DFT results

SrZnSbF [P4/nmm] by r²SCAN+rVV10 => crystallographic density Dx 5.69 g/cm³, energy relative to competing phases -18 meV atom⁻¹, cohesive energy (E_coh) 3.82 eV per atom
BiTaOF6 [P2_1/m] by DFT (r2SCAN) => formation enthalpy -3.0 eV per atom
Sc4Ru3Cl2 [I4/mmm] by r²SCAN+rVV10 => free-carrier plasma frequency along the direction where it is highest 3.66 eV, ħω_p,max − ħω_p,min 2.65 eV
DyRhBi [F-43m] by DFT (r2SCAN) (remark: 4f moments left out) => net magnetization 0.0 Bohr magnetons per atom
CaCrO4 [I4_1/amd], temperature: 300 by DFT (r2SCAN) => κL along the highest-κ direction at 300 K (r2SCAN, BTE) 6.05 W/(m K), lowest directional κL at 300 K (r2SCAN) 4.56 W/(m K), lattice thermal conductivity anisotropy κ_max/κ_min at 300 K (r2SCAN) 1.3, isotopically pure average lattice thermal conductivity at 300 K (r2SCAN, BTE) 5.08 W/(m K), mean relative phonon linewidth at 300 K (r2SCAN) 2.8 %, proportion of κL due to wave-like phonon tunnelling at 300 K (Boltzmann equation, r2SCAN) 8 %
hexagonal La2O3 by DFT (r2SCAN) => crystallographic density Dx 6.59 g/cm³, energy relative to competing phases -448 meV atom⁻¹, cohesive energy (E_coh) 6.96 eV per atom; vs experimental value: density = 6.58 g/cm³, cohesive energy = 7.052 eV per atom (heats of formation)
zircon-type YVO4, start: r²SCAN by GW (G0W0 from r²SCAN) => calculated bandgap energy 5.2 eV; vs experimental value: band gap = 3.8 eV (zircon, single crystal, optical absorption and reflectance)
BiHg2BeF7 [P-1] by hybrid DFT (HSE06) => average volume per atom 16 Å³/atom
BaIr2BP [P4/nmm] by DFT (r2SCAN) => formation enthalpy -0.8 eV per atom
CaRhHgH [P-6m2] by DFT (PBEsol) => minimum eigenvalue of the electron-phonon resistivity tensor ρe-ph at 300 K 11.72 micro-ohm cm, ρ_max/ρ_min over crystal directions 1.06, electron-phonon resistivity at 77 K in the Ziman approximation 1.79 micro-ohm cm, phonon-limited temperature coefficient of resistivity α (300 K) 0.40 % per K, Drude relaxation time at 300 K 17.1 fs, PBEsol plasma energy 4.90 eV
elpasolite Cs2NaScCl6 by r²SCAN+rVV10 => average electron effective mass 4.09 m_e
KIn2F7 [Cmmm] by DFT (r2SCAN) => formation enthalpy -2.9 eV per atom